DFT (PBEsol) gives W2MoCo3 in Pmm2 a volume of 12.8 Å³ per atom.
hybrid DFT (HSE06) gives γ-CsPbI3 (+1.5% isotropic strain within the (001) plane) a volume of 48.4 Å³ per atom. Experimentally, unstrained CsPbI3 (Pnma) has a volume of 44.39 Å³/atom (293 K, diffraction).
DFT (PBEsol) gives Co5NiIn6 in Cmmm a net moment of 0.19 μB per atom.
hybrid DFT (HSE06) gives L10 TiIr (+1.6% axial strain in the [110] direction) a density of states within about 0.2 eV of the Fermi level of 0.591 states/eV per atom, a mean Fermi velocity of 5.677 10⁵ m/s, an energy relative to the unstrained cell of 2.072 meV/atom and a uniaxial stress, positive in tension of 2.952 GPa.